With DFT-r2SCAN, we obtain for HfCa3Si2O9 (P21/c) a K0 of 115 GPa.

Calculations on GaBH4 (F-43m) with G0W0 from r²SCAN yield a calculated Eg^QP (G₀W₀) of 5.39 eV.

With DFT-r2SCAN, we obtain for Ir8Ag8O27 (P-4m2) (remark: the magnetic order is undecided) a maximum atomic magnetic moment μ_max of 0.09 μB, a μ_0M_s of 0.04 T, a Fermi-level spin polarization magnitude of 19 % and a ferromagnetic stabilization energy relative to the lowest competing magnetic order of 1 meV per magnetic atom.

Calculations on Mn4SiBi2 (I4/mcm) with DFT-r2SCAN yield a density of 8.26 g cm⁻³, a cohesion energy of 3.21 eV per atom and an electronic density of states at the Fermi level N(EF) of 0.508 per eV per atom.

Calculations on GaPdRhMn (I-4m2) with DFT-r2SCAN yield a density of 9.85 g cm⁻³, an E_compound − E_competing phases of 7 meV/atom, a cohesion energy of 4.55 eV per atom and an electronic density of states at the Fermi level N(EF) of 0.15 per eV per atom.

With r²SCAN+rVV10, we obtain for GaInCs2F6 (Fm-3m) a self-trapping energy EST of a hole of 1.43 eV and an ε_STH − ε_VBM of 2.99 eV.

Calculations on La8Ga16O35Se (C2) with r²SCANh yield a calculated band gap of 3.91 eV.

With DFT-r2SCAN, we obtain for Ac2TeSe2 (I-42d) a magnetic moment per atom of 0.00 μB/atom.

With DFT-r2SCAN, we obtain for PrMnB4 (I4/mmm) (elements: metals) a formation energy E_f of the most favorable swap defect between two different elements of 2.40 eV.

With DFT-r2SCAN, we obtain for WZnN2 (R3m) an atomic volume of 10.5 A^3/atom.

Calculations on the (001) surface of Pd3AsS5 (P212121) with DFT-r2SCAN yield an E_ads(H) from r2SCAN of -0.14 eV.

With r²SCAN+rVV10, we obtain for the neutral Va_O defect in Mn3Y2Te3O18 (R32) a change in net magnetic moment per vacancy of 0.00 μB.

Calculations on Nb4HfSi2Sb (C2/m) with DFT-r2SCAN yield a mean formation energy of a set of vacancies of 1.81 eV.

With DFT-r2SCAN, we obtain for In5Cu3Sb2S6 (I-43m) a magnetic moment per atom of 0.00 μB/atom.

Calculations on La2C (R-3m) with r²SCAN+rVV10 yield a density of 5.80 g cm⁻³, an E_compound − E_competing phases of -35 meV/atom, a cohesion energy of 5.61 eV per atom and an electronic density of states at the Fermi level N(EF) of 0.60 per eV per atom.

Calculations on Mn16CoNi3Bi8 (P422) with DFT-r2SCAN yield an elastic shear modulus of 33 GPa and a modulus of elasticity in tension of 85 GPa.

Calculations on Gd2RbCsO4 (Pmmn) with DFT-HSE06 yield a calculated minimum vertical gap between the valence and conduction bands of 4.74 eV and a calculated band-gap energy (incl. SOC) of 4.67 eV.

Calculations on BBO (BaB2O4) (I422) with DFT-r2SCAN yield a formation energy from the elements of -2.63 eV per atom.

Calculations on WSi2N4 (P-6m2) with r²SCANh yield a calculated minimum vertical gap between the valence and conduction bands of 2.90 eV, a calculated band-gap energy (incl. SOC) of 2.49 eV, a density of 6.66 g cm⁻³ and an E_compound − E_competing phases of -77 meV/atom.

Calculations on Ga3Fe13 (Amm2) with DFT-r2SCAN yield a K0 of 155 GPa.

With DFT-r2SCAN, we obtain for the (21-30) surface of IrSb (P63/mmc) a workfunction of 4.93 eV.

With DFT-r2SCAN, we obtain for Al2Fe3Si3 (P-4n2) a maximum atomic magnetic moment μ_max of 1.19 μB and a μ_0M_s of 0.00 T.

With DFT-r2SCAN, we obtain for Hg2Ag7 (P-3m1) a density of 11.42 g cm⁻³, an E_compound − E_competing phases of 44 meV/atom, a cohesion energy of 2.29 eV per atom and an electronic density of states at the Fermi level N(EF) of 0.28 per eV per atom.

With DFT-r2SCAN, we obtain for the (0001) face of IrOs3 (P63/mmc) a γ_surf of 2.98 J/m².

With DFT-r2SCAN, we obtain for TlBa2W2ReO12 (C2/c) a density of 6.56 g cm⁻³, an E_compound − E_competing phases of 6 meV/atom and a cohesion energy of 6.00 eV per atom.

With r²SCAN, harmonic, we obtain for Hf2CrN4 (P63/mmc) a r2SCAN wavenumber of the lowest Γ-point optical phonon (negative when imaginary) of 49 cm⁻¹, a r2SCAN maximum zone-center phonon frequency without the nonanalytic correction of 697 cm⁻¹, a lowest r2SCAN vibrational frequency among modes that double the unit cell (negative for an imaginary mode) of 30 cm⁻¹, a softest unstable phonon frequency calculated with the r2SCAN functional (negative, or 0 if there is none) of 0 cm⁻¹, an upper limit of the r2SCAN phonon spectrum of 706 cm⁻¹ and a ⟨ωph⟩ (r2SCAN) of 358 cm⁻¹.

Calculations on RbCs6SiAs7S15 (P1) with an optimally tuned hybrid with spin-orbit coupling yield a calculated band gap of 3.52 eV.

With DFT-r2SCAN, we obtain for Sn2SrAs2 (R-3m) a magnetic moment per atom of 0.00 μB/atom.

Calculations on NaLiO (Pnma) with DFT-r2SCAN yield a formation energy from the elements of -1.63 eV per atom.

When KNb3O8 (Cmcm) is measured, the volume is 14.91 Å³/atom (diffraction). Calculations on KNb3O8 (P21/m) with DFT-HSE06 yield an atomic volume of 15.1 A^3/atom.

With DD-RSH-CAM with spin-orbit coupling, we obtain for Ba4O(O2)3 (C2/m) a calculated excess of the smallest direct bandgap over the fundamental bandgap at the DD-RSH-CAM level of 0.00 eV.

With r²SCAN+rVV10, we obtain for SbP5 (P2/m) a density of 3.40 g cm⁻³, an E_compound − E_competing phases of 81 meV/atom, a cohesion energy of 3.34 eV per atom and an electronic density of states at the Fermi level N(EF) of 0.00 per eV per atom.